Within RPBE, substitutional Mo on the Ta site (8-fold site) in γ-pentatantalum trisilicide (1 in 20) is found to have a near-Fermi-level density of states (DOS, window half-width ≈ 0.4 eV) of 0.610 states/eV per atom.

Within DFT (PBEsol), substitutional Sn on the In site (site 1 of 4) in In<sub>4</sub>P<sub>3</sub>As [P1] (1 in 16) is found to have a theoretical energy gap between occupied and unoccupied states of 0.000 eV.

Al<sub>2</sub>Cl<sub>5</sub>F [I4/mmm] was studied in SevenNet-l3i5 (machine-learned potential), where its B<sub>0</sub> equals 56 GPa.

A neutral Al vacancy defect (site 3 of 7) in Al<sub>7</sub>AsSb<sub>6</sub> [R3m] (42-atom cell, from the pure elements) was studied in DFT-LDA (remark: doubtful: it includes the strain energy of another functional's geometry), where its formation energy equals 3.15 eV.

A neutral N vacancy defect in InAlN<sub>2</sub> [I-42d] (32-atom cell) was studied in DFT (PBEsol) (remark: doubtful), where its total spin magnetic moment of the cell equals 0.079 μ_B and its highest spin magnetic moment among all atomic sites equals 0.009 μ_B.

the Hf<sub>2</sub>N<sub>2</sub>O (101) surface [I4/mmm] (3.7 Å film) was studied in PW91, where its electron affinity (EA) equals 2.30 eV.

Within DFT (PBE), the ilmenite-type lithium tantalate (11-20) surface (5.3 Å film) is found to have an electron affinity (EA) of 3.00 eV.

Within HSE06 hybrid DFT, HfZrSi<sub>2</sub>SeS [Imm2] (remark: doubtful: the step to a band edge, which was taken from another method's bands, may not hold here) is found to have a theoretical VBM–CBM gap of 0.00 eV.

Within r2SCAN meta-GGA, Cr<sub>2</sub>SbTe [P-6m2] is found to have a near-Fermi-level density of states (DOS, window half-width ≈ 0.2 eV) of 0.328 states/eV per atom, a Fermi velocity averaged over the Fermi surface of 4.806 10⁵ m/s, an electron spin polarization in an energy window around E<sub>F</sub> of 44.21 % and a highest spin magnetic moment among all atomic sites of 3.537 μ_B.

the Sc<sub>3</sub>Ga<sub>2</sub>N<sub>5</sub> (100) surface [C2/m] (3.5 Å film) was studied in SevenNet-0 (machine-learned potential), where its surface energy equals 1.52 J m-2.

Within DFT (PBEsol), Ti2PtNiGe2 [R3m] is found to have a unit cell dimension a of 4.070 Å, a lattice parameter c of 20.01 Å, a theoretical density of 8.587 g/cc, an average nearest-neighbour interatomic distance of 2.444 Å and a shortest interatomic distance of 2.399 Å.

In5Ga3Al2Sb10 [Pm] was studied in DFT (PBE), where its enthalpy of mixing ΔH<sub>mix</sub> from the Cm end members Ga<sub>4</sub>AlSb<sub>5</sub> and In<sub>4</sub>AlSb<sub>5</sub> equals 7.577 meV/atom.

A two-dimensional (2D) nanosheet of SnBiSbSe<sub>4</sub> was studied in DFT (PBE) (remark: doubtful), where its ionization potential equals 5.64 eV.

Within MACE-MPA-0 (machine-learned potential), Zn<sub>3</sub>TeO<sub>2</sub> [Cmc2<sub>1</sub>] is found to have an elastic Debye temperature θ<sub>D</sub> of 280.1 K.

Within DFT (PBE), the AlSc<sub>2</sub>N<sub>3</sub> (001) surface [Immm] (13.9 Å film) is found to have an ionization potential of 3.38 eV.

Within rev-vdW-DF2, Sc substituting for Ti (11-fold site) in Ti [P6/mmm] (11.1% Sc) is found to have a near-Fermi-level density of states (DOS, window half-width ≈ 0.4 eV) of 1.202 states/eV per atom.

Substitutional Sb on the Sn site (next to 5 S and 1 Se) in Sn<sub>2</sub>S<sub>3</sub>Se [Ima2] (1 in 8) was studied in SevenNet-l3i5 (machine-learned potential), where its substitution energy equals 0.70 eV.

hexagonal antiperovskite LiBa<sub>3</sub>N was studied in DFT (PBEsol), where its theoretical VBM–CBM gap equals 0.00 eV.

Hf<sub>3</sub>SnSi<sub>2</sub>Ge<sub>2</sub>O<sub>16</sub> [Pmm2] was studied in DFT (PBE), where its Hf–neighbour distance averaged over the 6 closest atoms equals 2.078 Å.

Within HSE06@PBE, the GaAlN<sub>2</sub> (11-20) surface [P3m1] (9.5 Å film) is found to have a theoretical VBM–CBM gap of 3.47 eV.

Within MACE-MPA-0 (machine-learned potential), a neutral Ta vacancy defect in TiTaSi<sub>4</sub> [Amm2] (30-atom cell, from the pure elements) is found to have a formation energy of 2.30 eV.

The (100) surface of WMo3C4 [Imm2] (7.2 Å film) was studied in r2SCAN meta-GGA, where its theoretical VBM–CBM gap equals 0.00 eV.

As measured, AgCuS (Pmc21) has a volume of 17.58 Å³/atom (13 K, diffraction). silver copper sulfide [Pnma] was studied in r2SCAN meta-GGA, where its mean atomic volume equals 17.8 Å3/atom.

Within r2SCAN meta-GGA, AlB<sub>5</sub>As<sub>6</sub> [Pm] is found to have a theoretical largest energy gap near the Fermi level of 0.783 eV and a theoretical energy gap between occupied and unoccupied states of 0.783 eV.